Benchmark for CoNbTe2 (Cmce)

### Volume
| source | value | notes |
|---|---|---|
| r2SCAN+D3(BJ) | 22.1 Å³/atom | calculated |
| r²SCAN | 23.87 Å³/atom | calculated |
| rVV10 | 23.15 Å³/atom | calculated |
| GGA-PBE | 24.02 Å³/atom | calculated |
| r2SCAN+rVV10 | 22.7 Å³/atom | calculated |
| experiment | 22.05 Å³/atom | diffraction |